DFT results

compound, symmetry, system, theory, volume [Å³/atom], measured
CsPb2F5, I4/mmm, uniaxial strain ε = -0.8% along [100], WC, 18.9, -
CsAuH3, I4/mmm, -, BLYP, 22.2, -
beta-Mg3As2, P-3m1, -, LDA, 20.4, Mg3As2 (Pn-3m): volume = 22.70 Å³/atom (diffraction)
AlBP2, R3m, under 6 GPa, GGA-PBEsol, 15.0, -
Mg3ZnSi2O8, Cm, -, GGA-PBEsol, 8.8, -
ZnCdAl4O8, C2/m, -, r²SCAN+D3(BJ), 9.9, -
Ag2O3, Fdd2, -, r²SCAN, 12.5, volume = 12.36 Å³/atom (diffraction)
LaLu2Ag, P4mm, -, r²SCAN+SOC, 28.2, -
LiIrSe2, R-3m, (11-20) plane strained biaxially by +3%, WC, 19.1, -
Sn3Si2, R3m, -, optB88-vdW, 29.7, -
MgGa2Se4, P-42m, -, GGA-PBEsol, 24.8, -
ordered Zr1.5Ti1.5Te2, Amm2, uniaxial strain ε = +2% along [100], LDA, 22.9, -